Computed values

| formula | symmetry | system | experiment | theory | volume [Å³/atom] |
|---|---|---|---|---|---|
| orthorhombic TmGaO3 | - | - | - | DFT (r2SCAN) | 10.7 |
| SrO3 | Aea2, No. 41 | - | - | r2SCAN+rVV10 | 14.0 |
| Cs2AgNbTe4 | Fddd, No. 70 | - | - | r2SCAN+rVV10 | 40.1 |
| L21 LaAg2In | - | - | volume = 22.90 Å³/atom (diffraction) | DFT (r2SCAN) | 23.4 |
| Nd2MgNiO6 | P2_1/c, No. 14 | - | - | r2SCAN+U | 11.2 |
| NbSb2AsO8 | Pc, No. 7 | no spin | - | r2SCAN+rVV10 | 12.3 |
| CaSn2O3 | Pnma, No. 62 | - | - | DFT (r2SCAN) | 17.6 |
| LuAl3C3 | P6_3/mmc, No. 194 | - | - | hybrid DFT (HSE06) | 12.1 |